wurtzite magnesium telluride, -2% uniaxial strain along [11-20]
functional: HSE06 hybrid DFT
cell volume per atom: 33.4 Å^3/atom
expt.: unstrained MgTe (P63mc): volume = 33.00 Å³/atom (diffraction)

Ga2NAs (P-4m2)
functional: CAM-B3LYP+SOC
calculated direct band gap: 3.103 eV

BaTiAsPS8 (P3)
functional: r2SCAN meta-GGA
cell volume per atom: 22.8 Å^3/atom

MgYIr2Ga2 (P-3m1), +1% biaxial strain in the (0001) plane
functional: r2SCAN+D3(BJ)-ATM+SOC
DOS within ~0.2 eV of EF: 0.237 states/eV per atom
elastic strain energy: 3.412 meV/atom
average in-plane stress (tensile positive): 2.935 GPa

InGeO3 (P-31m)
functional: PBE0-1/3
calculated VBM–CBM gap: 4.27 eV

Ti2Sn (I4/mmm), +3.6% shear strain between [001] and [100]
functional: r2SCAN+SOC
DOS within ~0.2 eV of EF: 1.065 states/eV per atom
mean magnitude of the group velocity on the Fermi surface: 1.869 10⁵ m/s
elastic strain energy: 7.066 meV/atom
τ_shear: 3.442 GPa

BaSrBiF (P4/nmm)
functional: DFT (PBEsol)
elastic modulus C13: 20.91 GPa
elastic modulus C33: 47.96 GPa
elastic modulus C44: 10.98 GPa
νH: 0.312
longitudinal sound velocity vl (polycrystalline): 2.774 km s⁻¹
polycrystalline transverse sound velocity: 1.450 km s⁻¹

HfSn3S8 (R-3m)
functional: GAM
formation energy: -0.42 eV atom⁻¹

Ba2MgO3 (P-3m1)
functional: PBEsol+D3(BJ)
CBM effective mass: 0.52 m₀

LaNiCuGa (R3m)
functional: r2SCAN meta-GGA
a: 4.219 angstrom
c-axis lattice parameter: 14.72 angstrom
ρ_calc: 7.265 g/cc
mean NN distance: 2.552 angstrom
min. Ga–1NN distance: 2.443 angstrom
maximum distance from Ga to its first-shell neighbors: 2.512 angstrom

In2Al2PSb3 (P3m1)
functional: DFT (PBEsol)
cell volume per atom: 29.4 Å^3/atom

manganese disilicide (Fm-3m)
functional: MACE-MPA-0 (machine-learned potential)
cell volume per atom: 14.1 Å^3/atom

Ti2Ge3C5 (P3m1)
functional: WC
remark: doubtful: it includes the strain energy of another functional's geometry
formation energy: 0.19 eV atom⁻¹

BaMg2As2 (P-3m1), on the lattice of BaMg2P2
functional: DFT-LDA
calculated VBM–CBM gap: 0.90 eV

Y3LuO6 (P3m1)
functional: WC
calculated direct band gap: 4.252 eV

InGaP2 (R3m)
functional: HSE06 hybrid DFT
calculated direct band gap: 1.592 eV
expt.: Ga0.5In0.5P (alloy, F-43m): band gap = 1.85 eV (direct)

YZrInGa (P4mm), on the lattice of ScZrInGa
functional: OFR2
DOS within ~0.2 eV of EF: 0.818 states/eV per atom

TaPt5 (C2/m), -3% biaxial strain in the (001) plane
functional: EAM (force field)
lowest Γ-point phonon frequency excluding acoustic modes (imaginary reported as negative): 72.72 1/cm

V2Pd2C (R-3m)
functional: HSE06 hybrid DFT
remark: without LO-TO splitting
highest optical phonon frequency at Γ: 732 1/cm

ZnPtSn (F-43m)
functional: HSE06 hybrid DFT
calculated VBM–CBM gap: 0.00 eV

Sc4P3Se (Pm-3m), on the lattice of Sc4As3Se
functional: DFT (PBEsol)
DOS within ~0.2 eV of EF: 0.223 states/eV per atom

CaScSe2 (P4/mmm)
functional: HSE06 hybrid DFT
DOS within ~0.2 eV of EF: 0.275 states/eV per atom
mean magnitude of the group velocity on the Fermi surface: 8.444 10⁵ m/s

Nb3Se2Te4 (P3m1)
functional: MVS
calculated VBM–CBM gap: 0.00 eV

HfTi2Mo (Immm)
functional: MS0
DOS within ~0.2 eV of EF: 1.075 states/eV per atom
mean magnitude of the group velocity on the Fermi surface: 3.104 10⁵ m/s